trigonal Zr2S2SeTe (P3m1) | optB88-vdW | ΔEf -1.51 eV atom⁻¹
hexagonal GaFe3Sb2 (P6/mmm) | MACE-MPA-0 (machine-learned potential) | ΔEf 0.03 eV atom⁻¹
tetragonal AlZn2Ti3 (P4/mmm) | SevenNet-0 (machine-learned potential) | ΔEf -0.35 eV atom⁻¹
BaZnIn2Ge (Imm2) | r2SCAN meta-GGA | ΔEf -0.40 eV atom⁻¹
tetragonal BiNd2O2 (I4/mmm) | GGA-PBEsol | ΔEf -2.60 eV atom⁻¹
orthorhombic ordered Zn0.5Hg0.5S (Pmn2_1) | r2SCAN meta-GGA | ΔEf -0.54 eV atom⁻¹
orthorhombic Pb2Ge3SeTe4 (Imm2) | SOGGA (remark: doubtful: it relaxed to a cell whose proportions differ from the given one's by over 8%) | ΔEf -0.18 eV atom⁻¹
orthorhombic ScGe (Pnma) | GGA-PBEsol | ΔEf -0.90 eV atom⁻¹
hexagonal AlWB4 (P6/mmm) | MS-PBEl | ΔEf -0.06 eV atom⁻¹
3R-MoTe2 (R3m) | rVV10 | ΔEf -0.18 eV atom⁻¹; vs measured: MoTe2 (P21/m): formation enthalpy = -84 kJ/mol, or -0.2902 eV/atom (powder, 298.15 K, quoted from O'Hare and Hope)
hexagonal Ga2Ag4ZrSc (P-6m2) | HSE06 hybrid DFT (remark: doubtful: it includes the strain energy of another functional's geometry) | ΔEf -0.21 eV atom⁻¹
MoW3O12 (P1) | GGA-PBEsol | ΔEf -2.15 eV atom⁻¹
orthorhombic CrP (Cmcm) | HSE06 hybrid DFT | ΔEf 0.21 eV atom⁻¹; vs measured: CrP (Pnma): formation enthalpy = -106.7 kJ/mol (298 K)
orthorhombic K3Rb3OTe2 (Fmm2) | DFT-LDA | ΔEf -1.14 eV atom⁻¹
orthorhombic Ga2Ag3Ca (Cmmm) | GGA-PBEsol | ΔEf -0.28 eV atom⁻¹
HgGeS (P3m1) | BEEF-vdW | ΔEf -0.19 eV atom⁻¹